Simulation summary

Cu4Hg2SiGeS4Se4 (#1), -1.6% biaxial strain in the (010) plane
functional: HSE06
cell volume per atom: 21.0 Å^3/atom

Cu3Ni3Sn2 (#6), +1.2% biaxial strain in the (010) plane
functional: PET-MAD-S 1.6 (machine-learned potential)
cell volume per atom: 13.3 Å^3/atom

Mg2CdHg2Te5 (#22)
functional: PBEsol
cell volume per atom: 34.0 Å^3/atom

Pb4Fe3O8I (#123), at 3 GPa
functional: SevenNet-0 (machine-learned potential)
cell volume per atom: 15.6 Å^3/atom

Zr3Rh2Pt (#123)
functional: HSE06
cell volume per atom: 17.9 Å^3/atom

Li2UO4 (#139)
functional: r²SCAN
cell volume per atom: 13.9 Å^3/atom
lab value: Li2UO4 (Pnma): volume 11.73 Å³/atom (diffraction)

Hf4MnRh3 (#123), +1.6% uniaxial strain along [110]
functional: r²SCAN
cell volume per atom: 16.9 Å^3/atom

Al8P4As3Sb (#156)
functional: GFN1-xTB (tight binding)
cell volume per atom: 21.9 Å^3/atom

BeZnTe2 (#33)
functional: r²SCAN
cell volume per atom: 25.5 Å^3/atom

Cd2InSn (#11)
functional: MACE-MPA-0 (machine-learned potential)
cell volume per atom: 26.0 Å^3/atom

Pb2SeTe (#123)
functional: PET-OMAD-S (machine-learned potential)
cell volume per atom: 31.1 Å^3/atom

TiSOCl6 (#2)
functional: rev-vdW-DF2
cell volume per atom: 24.2 Å^3/atom

Cu2ZnSnS4 (#31), at 4 GPa
functional: PET-OMat-S+D3(BJ) (machine-learned potential)
cell volume per atom: 18.6 Å^3/atom
lab value: Cu2ZnSnS4 (I-4) at ambient pressure: volume 20.02 Å³/atom (293 K, diffraction)

half-Heusler TiNiPb
functional: r²SCAN
cell volume per atom: 18.0 Å^3/atom

FeSbTe (#14), +0.75% uniaxial strain along [100]
functional: r²SCAN
cell volume per atom: 20.4 Å^3/atom

Y2Pt (Pnma), -2% biaxial strain in the (100) plane
functional: PET-MAD-S 1.6 (machine-learned potential)
cell volume per atom: 24.4 Å^3/atom

C42H24N16O2 (#2)
functional: HSE06+D3(BJ)
remark: doubtful: the cell isn't fully relaxed
cell volume per atom: 10.7 Å^3/atom
lab value: volume 10.69 Å³/atom (200 K, diffraction)

SrSn2Te3 (#164)
functional: r2SCAN+rVV10
cell volume per atom: 33.8 Å^3/atom

FeB-type HfSi
functional: MS-PBEl
cell volume per atom: 16.9 Å^3/atom
lab value: volume 16.97 Å³/atom (diffraction)

MoRuSi (#62)
functional: PBEsol
cell volume per atom: 13.8 Å^3/atom

Ga4Al3As7 (R3), at 4 GPa
functional: PBEsol
cell volume per atom: 21.7 Å^3/atom

Ti2Au4Cd3 (#164)
functional: HSEsol
cell volume per atom: 17.5 Å^3/atom

TaMnPd6 (#123), at 5 GPa
functional: PET-OMat-S (machine-learned potential)
cell volume per atom: 14.9 Å^3/atom

In2CuSn (#225), at 4 GPa
functional: HSE06
cell volume per atom: 21.8 Å^3/atom